Zr3HfN2 (space group Amm2)
functional: TPSS
calculated band gap: 0.0 eV

Hf₂SnGeO₈ (space group C222, #21)
functional: evGW0@PBEsol
calculated band gap: 5.1 eV

ordered In₁.₅Ga₀.₅Se₃ (space group R3, #146)
functional: HSE06
calculated band gap: 0.0 eV

Ir3Ge (space group I4/mcm)
functional: HISS
calculated band gap: 0.0 eV

MoAs₂ (space group Cmc2₁, #36)
functional: HSE06
calculated band gap: 0.0 eV
experimental value: MoAs2 (C2/m): band gap = 0 eV (a metal, no gap)

ordered Li₃Sb₀.₅As₀.₅ (space group P4/mmm, #123), 1 + 1 superlattice
functional: N12-SX
calculated band gap: 1.1 eV

RbCu₃SSe (space group P3m1, #156)
functional: r2SCAN
calculated band gap: 1.5 eV

Sn2OBr2 (space group C2/m)
functional: HSE06
calculated band gap: 3.0 eV

Mg2CdZnSe4 (space group R3m)
functional: r2SCAN
calculated band gap: 1.9 eV

SrIrNi (space group Imma, #74)
functional: vdW-DF3-opt1
calculated band gap: 0.0 eV

Mg₅ZnO₆ (space group P-4m2, #115)
functional: HSE06
calculated band gap: 3.9 eV

CdP₂ (space group Pna2₁, #33)
functional: HSE06
calculated band gap: 2.1 eV
experimental value: CdP2 (P43212): band gap = 2.02 eV (single crystal, 293 K)

AgMnInTe₃ (space group P1, #1), -1.5% biaxial strain in the (100) plane
functional: r2SCANh
calculated band gap: 1.4 eV

S (space group C222₁, #20)
functional: rev-vdW-DF2
calculated band gap: 1.6 eV
experimental value: S (orthorhombic, Fddd): band gap = 2.6 eV

VRh (space group P2/m, #10), -1% biaxial strain in the (001) plane
functional: PBEsol
calculated band gap: 0.0 eV

MgBeZnSe₃ (space group P3m1, #156)
functional: N12
calculated band gap: 2.2 eV

double perovskite Ba₂MgTeO₆
functional: v2-sregTM
calculated band gap: 2.5 eV

Al2BP2As (space group P3m1), -0.5% biaxial strain in the (0001) plane
functional: HSE06
calculated band gap: 1.7 eV

SrAgAsO₄ (space group Cmcm, #63)
functional: SOGGA11
calculated band gap: 2.2 eV

PdPt₃Zn₄ (space group P4/mmm, #123), on the lattice of PdAu3Zn4
functional: HSE06
calculated band gap: 0.0 eV

ordered Ba₁.₅Ca₀.₅Mg (space group P4/mmm, #123)
functional: HISS+SOC
calculated band gap: 0.0 eV

InSbSe3 (space group Cmc21)
functional: HSE06+D3(BJ)
calculated band gap: 0.6 eV
experimental value: InSbSe3 (α, orthorhombic): band gap = 1.1 eV

ordered Mg₀.₄Zn₀.₆O (space group R3m, #160)
functional: revM06
calculated band gap: 5.0 eV
experimental value: Mg0.4Zn0.6O (alloy, wurtzite, P63mc): optical gap = 4.35 eV (film, 298 K, direct-gap plot, excitonic edge, barrier layer, optical transmittance)

Lu₃TlC (space group Pm-3m, #221)
functional: rev-vdW-DF2
calculated band gap: 0.0 eV